{"formula": "tetragonal zinc orthostannate", "sg": "I-42m", "xc": "GGA-PBEsol", "calculated electronic band gap [eV]": 1.06}
{"formula": "orthorhombic S4 Sc2 Ti1", "sg": "Cmmm", "xc": "r²SCAN", "atomic volume [Å3/atom]": 19.1}
{"formula": "Mo2RhPt", "sg": "P4/mmm", "xc": "PET-OMAD-S (machine-learned potential)", "lowest optical-branch frequency at the BZ center (negative for an imaginary mode) [cm⁻¹]": 117.9}
{"formula": "NaGdSe2", "sg": "R-3m", "case": "-2.4% biaxial strain in the (0001) plane", "xc": "GGA-PBEsol", "largest local magnetic moment (spin contribution) [μB]": 6.937, "strain energy Es [meV atom⁻¹]": 8.810, "mean in-plane normal stress in the tension-positive convention [GPa]": -2.377}
{"formula": "tetragonal Ca1 Ge1 Ru2 Si1", "sg": "I4mm", "xc": "PBEsol+DMFT", "largest paramagnetic-state d-shell local moment at long times [μB]": 0.041, "largest unscreened (instantaneous) d-shell local moment [μB]": 1.414, "mass enhancement m*/m": 1.111}
{"formula": "tetragonal As1 N1 Y2", "sg": "P4/mmm", "xc": "HSE", "lowest optical-branch frequency at the BZ center (negative for an imaginary mode) [cm⁻¹]": -195.9}
{"formula": "delafossite PdCoO2", "sg": "R-3m", "case": "+1.5% uniaxial strain along [0001], other dimensions held", "xc": "GGA-PBEsol", "lowest optical-branch frequency at the BZ center (negative for an imaginary mode) [cm⁻¹]": 158.2, "e-ph resistivity at 300 K (I ∥ ab) [μΩ-cm]": 3.276, "phonon-limited resistivity along the c axis at 300 K [μΩ-cm]": 263.5, "EPC constant λ": 0.053, "conduction-electron mean free path at 300 K [nm]": 44.10, "measured": "unstrained PdCoO2 (R-3m): resistivity = 1070 μΩ cm (single crystal, along c, 300 K); unstrained PdCoO2 (delafossite, R-3m): resistivity = 2 μΩ cm (in the basal plane, 298 K)"}
{"formula": "rhombohedral K1 Se2 Y1", "sg": "R3m", "xc": "r²SCAN", "a-axis length [Å]": 4.175, "lattice parameter c [Å]": 23.32, "mass density [g/cm3]": 4.046, "mean distance to the closest neighbouring atom [Å]": 2.987}
{"formula": "AgSbS", "sg": "C2/m", "xc": "r²SCAN", "formation energy per atom [eV/atom]": -0.06}
{"formula": "orthorhombic Cu1 Mg3 Ni2 Y6", "sg": "Cmmm", "xc": "GGA-PBEsol", "atomic volume [Å3/atom]": 23.0}
{"formula": "Ge3Bi2SeTe5", "sg": "R3m", "xc": "optB88-vdW", "remark": "doubtful: it includes the strain energy of another functional's geometry", "formation energy per atom [eV/atom]": -0.13}
{"formula": "AlNbO4", "sg": "I41md", "xc": "HSE", "a-axis length [Å]": 6.457, "lattice parameter c [Å]": 5.894, "mass density [g/cm3]": 4.970, "mean distance to the closest neighbouring atom [Å]": 1.888, "shortest bond length from Nb to its first coordination sphere [Å]": 1.902, "longest Nb bond length in the first coordination shell [Å]": 2.050}
{"formula": "hexagonal In1 Ti1 Zr1", "sg": "P63/mmc", "xc": "GGA-PBEsol", "lowest optical-branch frequency at the BZ center (negative for an imaginary mode) [cm⁻¹]": 69.92, "e-ph resistivity at 300 K (I ∥ ab) [μΩ-cm]": 89.67, "phonon-limited resistivity along the c axis at 300 K [μΩ-cm]": 29.68, "EPC constant λ": 0.622, "conduction-electron mean free path at 300 K [nm]": 2.314}
{"formula": "tetragonal Ag2 Be1 Ge1 S4", "sg": "I-42m", "xc": "r²SCAN", "lowest optical-branch frequency at the BZ center (negative for an imaginary mode) [cm⁻¹]": 48.83}
{"formula": "monoclinic Al6 Mo1 Ti4 W1", "sg": "C2/m", "case": "uniaxially strained by +0.8% along [010]", "xc": "GGA-PBEsol", "remark": "without LO-TO splitting", "top zone-centre optical mode [cm⁻¹]": 365}
{"formula": "Ga2TeS", "sg": "P63mc", "xc": "r2SCAN+D4", "atomic volume [Å3/atom]": 26.0}